Simulation summary

* AgNiAl2 (space group Pmma): r²SCAN+rVV10 (remark: doubtful: it includes the strain energy of another functional's geometry) formation energy -0.32 eV per atom
* C12H11Cl3CoN6 (space group P-1), at 2 GPa: r²SCAN+SOC calculated band gap 1.96 eV
* ZnTiLa₂As₂O₂ (space group P4̄m2, #115), [100] axis strained uniaxially by +1.5%: hybrid DFT (HSE06) calculated band gap 0.00 eV
* PdAuSc (space group P4/mmm, #123): DFT (r2SCAN) bulk modulus 133 GPa
* Al₂Sc₂YN₅ (space group R3m, #160): DFT-PBEsol formation energy -1.63 eV per atom
* PdNbTa (space group P4/nmm, #129), (001) biaxial strain, ε∥ = -4.5%, ε⊥ = 0: DFT-PBEsol density of states within about 0.2 eV of the Fermi level 0.668 states/eV per atom, energy relative to the unstrained cell 113.0 meV/atom, mean in-plane stress, positive in tension -26.62 GPa
* HfTi₅CrN₇ (space group R3m, #160): PET-OMat-S (machine-learned potential) bulk modulus 259 GPa
* FeCu₂GeSe₄ (space group Pmn2₁, #31): DFT (LDA) (remark: not the ground state) density of states within about 0.4 eV of the Fermi level 0.457 states/eV per atom, spin polarisation near the Fermi level -70.31 %, largest spin moment on one atom 3.234 μB
* MgCN₂ (space group R3̄m, #166), biaxial ε∥ = -1%, (112̄0) plane: DFT-PBEsol (remark: doubtful) mean electron effective mass 0.96 electron masses
* Nb₂FeS₆ (space group Cm, #8), [010] axis strained uniaxially by +1.6%: DSH (remark: doubtful: the step to a band edge, which was taken from another method's bands, may not hold here) calculated band gap 1.65 eV
* UCs₂O₂Cl₄ (space group C2/m, #12), (010) biaxial strain, ε∥ = +4.5%, ε⊥ = 0: DFT-PBEsol (remark: without LO-TO splitting) highest zone-center phonon frequency 885 cm⁻¹ [measured: unstrained UCs2O2Cl4 (C2/m): highest zone-centre phonon = 922 cm⁻¹ (infrared spectroscopy)]
* C₅H₅BrNO₄Re (space group P1̄, #2), 2 GPa: r²SCAN+D3(BJ) calculated smallest direct gap 3.348 eV
* IrSrBaO₄ (space group I4mm, #107): SevenNet-l3i5 (machine-learned potential) energy relative to the Cmcm order -6.412 meV/atom
* Ni₅PdFe₂ (space group Pbam, #55), biaxial ε∥ = -1%, (001) plane: N12 net magnetic moment 1.10 μB per atom
* GaPdMg (space group P2₁/c, #14): rev-vdW-DF2 density of states within about 0.4 eV of the Fermi level 0.288 states/eV per atom
* FeCoMn (space group Pnma): PET-OMat-S (machine-learned potential) shear modulus (Hill average) 125.1 GPa, Young's modulus (Hill average) 283.9 GPa, Poisson's ratio (Hill average) 0.135, longitudinal speed of sound in a polycrystal 5.709 km/s, transverse speed of sound in a polycrystal 3.708 km/s, elastic Debye temperature 556.0 K
* Pd8TeSe (space group C2), +2% biaxial strain in the (001) plane, other dimensions held: PET-MAD-S 1.6 (machine-learned potential) energy relative to the unstrained cell 11.52 meV/atom, mean in-plane stress, positive in tension 5.432 GPa
* SnGeSe2 (space group C2/m), +2% uniaxial strain along [0001]: DFT (r2SCAN) calculated band gap 0.00 eV
* InGa₃AsBi₃ (space group Amm2, #38): MN15 (remark: doubtful: the k-mesh, or the interpolation on it, may be too coarse) calculated band gap 0.91 eV
* Au₂U (space group Cmcm, #63): hybrid DFT (HSE06) (remark: doubtful) formation energy -0.52 eV per atom
* AgGdS₂ (space group R3̄m, #166): hybrid DFT (HSE06) (remark: doubtful) hole mass (harmonic mean over directions) 0.345 m_e
* SnO (space group Pmn2₁, #31), (100) biaxial strain, ε∥ = -1.5%, ε⊥ = 0: r²SCAN+D3(BJ) hole mass (harmonic mean over directions) 0.744 m_e
* AlAu₃Sr₂Ge₄ (space group P4̄m2, #115): vdW-DF3-opt1 volume 21.0 Å³ per atom
* Eu2PtCuAl4 (space group Amm2): DFT-PBEsol density 7.093 g/cm³, mean distance to the nearest neighbour 2.627 Å, lattice constant a 7.044 Å, lattice constant b 4.141 Å, lattice constant c 10.76 Å, mean distance from the Eu site to its first shell of neighbours 3.409 Å